First-principles data

At the OFR2 level, Ta$_{12}$AlSi$_{5}$C$_{6}$ (P$\bar{6}$2m) shows a N(E) within ~0.4 eV of E$_{F}$ of 0.351 states/eV per atom.
At the r2SCAN+D4 level, C$_{11}$H$_{13}$ClN$_{2}$O (P$\bar{1}$) (remark: doubtful) shows a m$_{h}$* (harmonic average over directions) of 5.492 m_e.
At the PET-OMAD-S (machine-learned potential) level, CaGeTe2 (P4/mmm) shows a c$_{44}$ of 13.99 GPa, an isotropic Poisson ratio (VRH) of 0.234, a speed of sound (longitudinal, polycrystalline) of 3.738 km/s, a transverse elastic wave velocity in the polycrystal of 2.203 km/s and a Θ$_{D}$ (elastic) of 237.6 K.
According to DFT-HSE06, carbon diselenide (CSe$_{2}$) (Pa$\bar{3}$) (pressure: 1.5 GPa) has an electron effective mass m* of 1.38 m_e.
At the DFT-PBEsol level, HfTi$_{2}$Zn$_{2}$Al$_{2}$ (C2/m) (biaxial ε$_{∥}$ = +1.5%, (001) plane) shows a cell volume per atom of 16.3 A^3/atom.
At the PET-OMat-S (machine-learned potential) level, AgCo3Al4 (P4/mmm) (remark: without LO-TO splitting) shows a highest Γ-point phonon frequency of 377 cm^-1.
According to DFT-r2SCAN, Rh$_{3}$Co$_{2}$ (Cmmm) has a net magnetization of 1.35 μB/atom.
According to vdW-DF3-opt2, Pb$_{6}$IrO (P$\bar{3}$1m) has a cell volume per atom of 26.1 A^3/atom.
According to r2SCAN+D3(BJ), Ti$_{4}$SnS$_{7}$Se$_{3}$ (P3m1) (with the lattice vectors of Hf$_{4}$SnS$_{7}$Se$_{3}$) has a mean distance to the closest neighbouring atom of 2.519 Å and a ⟨d⟩ from the Ti site to its 6 NNs of 2.509 Å.
At the PBE0@PBE level, an isolated sheet of Sn$_{2}$SSe shows an ionization potential (IP) of 4.69 eV.
At the DFT-PBEsol level, ZrCo$_{6}$Pt$_{4}$Si$_{2}$ (P$\bar{6}$m2) shows a net magnetization of 0.63 μB/atom.
In experiments on ScCo2Sn (Fm-3m), the ordered moment is 0.55 μB (for Co, magnetization at 5 K). At the DFT-HSE06 level, ScCo$_{2}$Sn (P4/mmm) (P4/mmm chemical order, 33% hetero-pairs) shows a N(E) within ~0.4 eV of E$_{F}$ of 0.425 states/eV per atom, a spin polarization near E$_{F}$ of -9.81 % and a max. atomic spin moment m$_{s}$ of 1.340 Bohr magnetons.